Simulation summary

PBE gives Cr3Fe3C (Fd-3m) a magnetization M of 0.2 μ_B/atom.

r2SCAN+rVV10 gives MoReS2Se2 (P-6m2) a DOS near EF (about ±0.2 eV) of 0.332 states/eV per atom, a spin polarisation near the Fermi level of 62.04 % and a largest local spin magnetic moment μ_spin of 0.720 μ_B.

PBEsol gives trigonal ordered GaP0.5As0.5 (P3m1) (-2% biaxial strain in the (10-10) plane) (remark: without LO-TO splitting) a highest phonon wavenumber at q = 0 (without LO–TO splitting) of 367 cm^-1.

Experiment gives AlSb (F-43m) a volume of 28.86 Å³/atom (diffraction). MACE-MPA-0 (machine-learned potential) gives AlSb (F-43m) a mean atomic volume of 30 Å³ per atom.

PET-OMAD-S (machine-learned potential) gives monoclinic PbCdSe2 (Cm) a GH of 23.03 GPa, a Young's modulus (Voigt–Reuss–Hill average) of 60.87 GPa, a Poisson's ratio (Voigt–Reuss–Hill average) of 0.322, a polycrystalline longitudinal elastic wave velocity vl of 3.337 km s⁻¹, a transverse acoustic velocity vT in polycrystalline form of 1.711 km s⁻¹ and a Debye temperature ΘD from the average sound velocity of 194.6 K.

PET-MAD-S 1.6 (machine-learned potential) gives cubic RbHgH3 (Pm-3m) a heat of formation of 0.0 eV/atom.

PBE predicts that monoclinic Ta3VO8 (P2/m) (-2% biaxial strain in the (001) plane) (remark: doubtful) has a strain energy of 7.249 meV atom⁻¹.

rev-vdW-DF2 predicts that BiGaSe2Te (P3m1) (at 1 GPa) has a DOS near EF (about ±0.4 eV) of 0.246 states/eV per atom.

rigid-ion Morse (force field) predicts that rhombohedral Mg2TiGeO6 (R3) (-0.8% uniaxial strain along [0001]) has a mean atomic volume of 10 Å³ per atom.

PBE+D3(BJ) gives TaMoSe4 (P-6m2) a mean atomic volume of 21 Å³ per atom.

PBE predicts that L10 MnGa has a mean atomic volume of 13 Å³ per atom.

PET-MAD-S 1.6 (machine-learned potential) predicts that orthorhombic HfGeSi (Fdd2) has a GH of 82.82 GPa, a Young's modulus (Voigt–Reuss–Hill average) of 201.1 GPa, a Poisson's ratio (Voigt–Reuss–Hill average) of 0.214, a polycrystalline longitudinal elastic wave velocity vl of 4.984 km s⁻¹, a transverse acoustic velocity vT in polycrystalline form of 3.005 km s⁻¹ and a Debye temperature ΘD from the average sound velocity of 385.8 K.

r²SCAN predicts that La2YAlO6 (C2/m) has a conduction-band effective mass of 1.17 mₑ.

PBEsol gives rhombohedral ordered In0.2Ga0.8As0.4Sb0.6 (R3m) (+3% biaxial strain in the (0001) plane) a calculated band gap of 0.0 eV.

PBEsol gives rhombohedral BaAl2TiO6 (R32) a calculated Eg (direct) of 1.688 eV.

PBE predicts that trigonal RuRhCo8 (P3m1) (+2% uniaxial strain along [11-20]) has a unit-cell edge length a of 2.569 angstrom, a length of lattice vector c of 20.20 angstrom, a density of 9.587 g/cm^3, an average nearest-neighbour interatomic distance of 2.488 angstrom, a minimum first-shell coordination distance d_min of Rh of 2.569 angstrom and a maximum distance from Rh to its first-shell neighbors of 2.622 angstrom.

PET-MAD-S 1.6 (machine-learned potential) predicts that trigonal Mg3SSe2 (P-3m1) has an elastic constant C44 of 47.32 GPa, a Poisson's ratio (Voigt–Reuss–Hill average) of 0.219, a polycrystalline longitudinal elastic wave velocity vl of 6.003 km s⁻¹, a transverse acoustic velocity vT in polycrystalline form of 3.599 km s⁻¹ and a Debye temperature ΘD from the average sound velocity of 440.0 K.

PBEsol predicts that orthorhombic ordered Ta0.5Nb0.5C (Ama2) has a DOS near EF (about ±0.4 eV) of 0.741 states/eV per atom and an E − E(P-6m2 ordering) of -0.172 meV atom⁻¹.

MACE-MPA-0+D3(BJ) (machine-learned potential) predicts that Cd2Zn3S3Se2 (R3m) has a GH of 15.68 GPa, a Young's modulus (Voigt–Reuss–Hill average) of 43.31 GPa, an elastic constant C11 of 86.59 GPa, an elastic constant C12 of 47.31 GPa, an elastic constant C13 of 41.47 GPa and an elastic constant C33 of 115.8 GPa.

r²SCAN gives trigonal ordered Mg0.25Cd0.25Zn0.5O (P3m1) (P3m1 order with 10% unlike pairs) (remark: doubtful: it includes the strain energy of another functional's geometry) an E − E(P3m1 order, 20% unlike pairs) of -0.077 meV atom⁻¹.

Measurements on MnB (Pnma) find a net moment of 0.92 μB/atom (at 10 K, by vibrating-sample magnetometry, on a single crystal). PBEsol gives beta-manganese monoboride (spins alternating (010) planes) a magnetization M of 0.0 μ_B/atom.

SevenNet-l3i5 (machine-learned potential) gives orthorhombic Co2Ni3Si10 (Immm) (+1.5% uniaxial strain along [100]) a strain energy of 0.890 meV atom⁻¹ and an applied uniaxial stress (σ > 0 for tension) of 1.480 GPa.

r²SCAN predicts that monoclinic TaNb3VN5 (Cm) (-2.4% biaxial strain in the (001) plane) has a DOS near EF (about ±0.2 eV) of 0.099 states/eV per atom, a strain energy of 28.71 meV atom⁻¹ and a mean in-plane normal stress in the tension-positive convention of -18.84 GPa.

MACE-MPA-0 (machine-learned potential) gives hexagonal La6AgIn (P-6m2) a heat of formation of -0.2 eV/atom.

In the lab, unstrained SiC (cubic, F-43m) shows a smallest direct gap of 6.0 eV (300 K). LDA predicts that 4H-carborundum (P63mc) (+2.25% biaxial strain in the (0001) plane, other dimensions held) has a calculated Eg (direct) of 3.260 eV.

Experimentally, unstrained PtS2 (CdI2 type, P-3m1) has a = 3.544, c = 5.029 Å. Experimentally, unstrained PtS2 (P-3m1) has a density of 7.66 g/cm³ (298 K). PBE+D3(BJ) predicts that trigonal platinum disulphide (P-3m1) (-1.5% uniaxial strain along [11-20]) has a unit-cell edge length a of 3.577 angstrom, a length of lattice vector c of 4.715 angstrom, a density of 8.319 g/cm^3, an average nearest-neighbour interatomic distance of 2.385 angstrom, a minimum first-shell coordination distance d_min of S of 2.385 angstrom and a maximum distance from S to its first-shell neighbors of 2.395 angstrom.

PBE+U predicts that NaCuMnF6 (P42nm) has a magnetization M of 0.3 μ_B/atom.

PBEsol predicts that tetragonal ordered Ge0.25Si0.75O2 (P-4) (+2.4% biaxial strain in the (001) plane, other dimensions held) has a conduction-band effective mass of 0.61 mₑ.

rSCAN predicts that wurtzite AlAs (P63mc) has a lowest Γ-point phonon frequency excluding acoustic modes (imaginary reported as negative) of 77.00 cm^-1.

HSE06@PBE gives orthorhombic KLaZr2O6 (Pmm2) (at 6 GPa) a calculated band gap of 5.2 eV.

PBEsol predicts that orthorhombic ordered Hf0.5Zr0.5O2 (Cmmm) has a unit-cell edge length a of 6.821 angstrom, a b-axis lattice constant of 6.834 angstrom, a length of lattice vector c of 3.219 angstrom, a density of 7.386 g/cm^3 and an average nearest-neighbour interatomic distance of 2.079 angstrom.

PBEsol predicts that Sr2HfTiO6 (I4/m) has a unit-cell edge length a of 5.600 angstrom, a length of lattice vector c of 8.042 angstrom, a density of 6.552 g/cm^3, an average nearest-neighbour interatomic distance of 2.098 angstrom, a minimum first-shell coordination distance d_min of Ti of 1.959 angstrom and a maximum distance from Ti to its first-shell neighbors of 1.964 angstrom.